Ti₄Co₃Pd [#166], V_{Pd}⁰, 32-atom cell, from the pure elements / PET-OMat-S (machine-learned potential) / formation energy 1.0 eV
GeSbTe₃, Se_{Sb} in a sheet, 1 in 8 / v2-sregTM / density of states within about 0.4 eV of the Fermi level 0.451 states/eV per atom
Cd₂ZnSe₃(0 1 0) slab [#44], 6.3 Å film / HSE12 (remark: doubtful: it includes the strain energy of another functional's geometry) / surface energy 0.4 J/m2
Rb₂CaZn₂SeS₃ [#8] / HSE06 hybrid DFT / density 3.635 g/cm³ / mean distance to the nearest neighbour 2.632 Å / lattice constant a 15.66 Å / lattice constant b 4.051 Å / lattice constant c 7.884 Å / β of the conventional cell 109.2 °
CoS2 [Pa-3], neutral S vacancy, 24-atom cell, Co-rich / DFT (PBEsol) / formation energy 0.7 eV
RbMgMnCl₆ [#5] / DFT (PBEsol) / shear modulus (Hill average) 7.79 GPa / Young's modulus (Hill average) 20.37 GPa / largest spin moment on one atom 3.563 μB / Poisson's ratio (Hill average) 0.307 / longitudinal speed of sound in a polycrystal 3.358 km/s / transverse speed of sound in a polycrystal 1.772 km/s
IrAsTe [Pmn21], (100) surface, 5.9 Å film / DFT (PBEsol) / surface energy 1.5 J/m2
La3IrPt2 [C2/m], (100) surface, 13.7 Å film / r2SCAN meta-GGA / density of states within about 0.2 eV of the Fermi level 0.644 states/eV per atom
HfSbS₄, F_{S} (next to 2 Hf and 1 Sb) in a sheet, 1 in 24 / HSE06 hybrid DFT / substitution energy -3.3 eV
ordered Cd₀.₂₅Zn₀.₇₅O [#6], Mg_{Zn} (site 2 of 3), 1 in 12 / GW (G₀W₀@r²SCAN) / calculated widest gap near the Fermi level 1.746 eV / calculated gap between filled and empty levels 1.746 eV; vs measured: Cd0.25Zn0.75O (alloy, P63mc): band gap 2.46 eV (film, near-band-edge luminescence)
La₅Sb₃ [#193], Bi_{Sb}, 1 in 12 / DFT (PBEsol) / density of states within about 0.4 eV of the Fermi level 1.040 states/eV per atom
TaCu2Al [P4mm], (110) surface, 4.0 Å film / DFT (PBEsol) / density of states within about 0.2 eV of the Fermi level 0.738 states/eV per atom
IrIn3 [P42/mnm], Ge substituting for In (8-fold site), 1 in 24 / BEEF-vdW (remark: doubtful: it includes the strain energy of another functional's geometry) / substitution energy 0.7 eV
LaYAuZn [#216], Au_{Zn}⁰, 32-atom cell, from the pure elements / optPBE-vdW / formation energy -1.1 eV
ZrNbMn₄ [#216], Pb_{Nb}, 1 in 4 / PBEsol+DMFT / largest lasting moment of a d shell in the paramagnet 0.943 μB / largest instantaneous moment of a d shell 2.227 μB
TaZn₈(1 0 0) slab [#139], 8.2 Å film / HSE06 hybrid DFT / density of states within about 0.2 eV of the Fermi level 0.359 states/eV per atom
InAlNSb [#156] / HSE06 hybrid DFT / density of states within about 0.4 eV of the Fermi level 0.149 states/eV per atom
ScNi₂Au [#123], V_{Sc}⁰, 32-atom cell, from the pure elements / r2SCAN meta-GGA / formation energy 3.5 eV
Fe₃Pt [#223], Co_{Fe}, 1 in 24 / DFT (PBEsol) / density of states within about 0.4 eV of the Fermi level 0.899 states/eV per atom / spin polarisation near the Fermi level -43.97 % / net spin moment of the cell 66.89 μB / largest spin moment on one atom 2.775 μB
InGa2Al2Sb5 [Cm], (010) surface, 6.6 Å film / HISS / calculated band gap 0.7 eV
HfTiSnS₆ [#156], Zr_{Hf}, 1 in 4 / HSE06+D3(BJ) / calculated widest gap near the Fermi level 1.079 eV / calculated gap between filled and empty levels 1.079 eV
CrAl₈ [#139], Hᵢ⁰, 27-atom cell / r2SCAN meta-GGA / largest shift of a host atom 0.050 Å
Ti₄Al₃ [#65], Zn_{Al}, 1 in 12 / DFT (PBEsol) / substitution energy 0.2 eV
Sc3Pd7 [C2/m], (100) surface, 7.0 Å film / r²SCAN+SOC (remark: doubtful) / density of states within about 0.2 eV of the Fermi level 0.496 states/eV per atom
ZrTeS₄ [#12], nanosheet, 1 layer / DFT-LDA / ionization energy 6.2 eV
BiSbSSe₂ [#8] / rev-vdW-DF2 / mean distance from Se to its 3 nearest neighbours 2.927 Å
Cd₂ZnS₃ [#31] / HSE06 hybrid DFT / calculated widest gap near the Fermi level 2.164 eV / calculated gap between filled and empty levels 2.164 eV
Ca₄In₂O [#141], Sr_{Ca} (13-fold site), 1 in 16 / r2SCAN meta-GGA / substitution energy 0.4 eV
Y2AgGa9 [P4/mmm] / rMS-RPBEl / density of states within about 0.4 eV of the Fermi level 0.306 states/eV per atom
Ca2Ni3CuSi2 [P3m1] / r2SCAN meta-GGA / density of states within about 0.2 eV of the Fermi level 0.478 states/eV per atom
inverse Heusler Fe₂CoGe, Bi_{Co}, 1 in 8 / r2SCAN meta-GGA / density of states within about 0.4 eV of the Fermi level 0.524 states/eV per atom / spin polarisation near the Fermi level -32.42 % / net spin moment of the cell 48.79 μB / largest spin moment on one atom 2.985 μB
LiTiP₂O₇ [#4], V_{O}⁰ (site 6 of 7), 44-atom cell, from the pure elements / r2SCAN meta-GGA / formation energy 4.5 eV